| formula | space group | system | theory | remark | result | measured |
|---|---|---|---|---|---|---|
| Zr2Si | I4/mcm | (101) surface, 10.3 Å film | PBE | - | work function Φ 3.31 eV | - |
| α-RbC2N3(100) surface | - | thickness t = 8.6 Å | PBEsol | - | calculated E_g^dir 4.517 eV | - |
| In2GaSb3 | P3m1 | substitutional tin impurity at the gallium site (SnGa), substituted fraction x = 1/4 | r2SCAN | - | density of states within about 0.4 eV of the Fermi energy 0.124 states/eV per atom | - |
| Cd2SeTe(11-20) surface | P3m1 | thickness t = 4.5 Å | PBE | - | ionization energy 5.71 eV | - |
| Ga2TeS | - | two-dimensional structure | PBE | - | frequency of the highest optical mode at Γ in the computed cell 301.5 cm-1 | - |
| HfZr2SnS8 | Cm | sheet, 2 layers | r2SCAN+D3(BJ) | - | E_vac − E_CBM 5.58 eV | - |
| La3YO6(11-20) surface | P3m1 | thickness t = 7.7 Å | r2SCANh | - | ionization energy 4.68 eV | - |
| Hf4Al2CN | P-3m1 | neutral missing aluminum atom (VAl), 32-atom simulation cell, with respect to the elemental phases | PET-OMAD-S (machine-learned potential) | - | formation enthalpy 2.53 eV | - |
| SnGe | P-6m2 | (0001) surface, 7.2 Å film, hydrogen-capped | PBEsol | doubtful: it includes the strain energy of another functional's geometry | surface formation energy with respect to the bulk and H2 molecules 0.395 J m⁻² | - |
| tin dioxide (SnO2) | I4/m | - | rigid-ion Morse (force field) | - | mean atomic volume 15.1 Å3/atom | SnO2 (P42/mnm): volume 11.92 Å³/atom (diffraction) |
| diaspore (HAlO2) | - | - | PBE | - | mean atomic volume 7.6 Å3/atom | volume 7.37 Å³/atom (diffraction) |
| MnFeCo3Ni3 | P4mm | - | PBEsol | - | formation enthalpy -0.01 eV/atom | - |
| Ge2STe | R3m | - | PBEsol | - | mean atomic volume 22.6 Å3/atom | - |
| CoNiSi4 | Pmmn | - | LDA | - | density of states within about 0.4 eV of the Fermi energy 0.209 states/eV per atom | - |
| yttrium orthoaluminate (YAlO3) | - | slab model of the (11-20) surface, roughly 11 angstroms thick, using the ordered phase's crystallographic axes, outermost oxygen atoms replaced by selenium | PBE | - | E_vac − E_CBM 4.23 eV | - |
| PbSrNb2O6(100) surface | I-42m | thickness t = 8.6 Å | SevenNet-0 (machine-learned potential) | - | E_surf 0.71 J m⁻² | - |